* rhombohedral Bi1 Si1 Te3 (R3̄): rVV10 cell volume per atom 34.3 Å³ per atom
* trigonal Au1 In1 Ni2 Sb1 (P3m1): DFT (PBEsol) cell volume per atom 16.7 Å³ per atom
* monoclinic Ba4 Br5 Sb1 (C2/m): PET-MAD-S 1.6 (machine-learned potential) cell volume per atom 40.5 Å³ per atom
* rhombohedral Cu1 Lu1 O3 (R3̄c): DFT (PBEsol) cell volume per atom 10.3 Å³ per atom
* ZrTi2Pt4Si4 (Imm2): DFT (PBEsol) cell volume per atom 15.4 Å³ per atom
* rhombohedral Fe7 Zr6 (R3̄m): DFT (PBEsol) cell volume per atom 15.1 Å³ per atom
* tetragonal Cu1 Ga2 Ru1 (P4/mmm): DFT (PBEsol) cell volume per atom 13.3 Å³ per atom
* tetragonal In1 V2 (I4/mmm): TM cell volume per atom 15.7 Å³ per atom
* orthorhombic Se1 Zn1 (C222): Stillinger-Weber (force field) cell volume per atom 21.6 Å³ per atom [experiment: Se1 Zn1 (F-43m): volume 22.76 Å³/atom (diffraction)]
* alpha-HGaO₂ (Pnma): HSE06 hybrid DFT cell volume per atom 8.2 Å³ per atom [experiment: volume 8.21 Å³/atom (303 K, diffraction)]
* Rh3NiGa2 (P4/mmm): PET-OMat-S (machine-learned potential) cell volume per atom 13.6 Å³ per atom
* beta-LiSn (I4₁/amd): optB88-vdW cell volume per atom 21.9 Å³ per atom [experiment: LiSn (P2/m): volume 20.53 Å³/atom (diffraction)]
* monoclinic Al1 As7 Ga6 In1 Sb1 (Cm): HSE06 hybrid DFT cell volume per atom 24.3 Å³ per atom
* monoclinic Co1 Rh2 Ti1 (C2/m): PET-OMat-S (machine-learned potential) cell volume per atom 13.4 Å³ per atom
* RhPt2Cu8 (C2/m): DFT (PBEsol) cell volume per atom 12.3 Å³ per atom
* monoclinic Be1 Cd4 Te6 Zn1 (Cm): HSE06 hybrid DFT cell volume per atom 31.6 Å³ per atom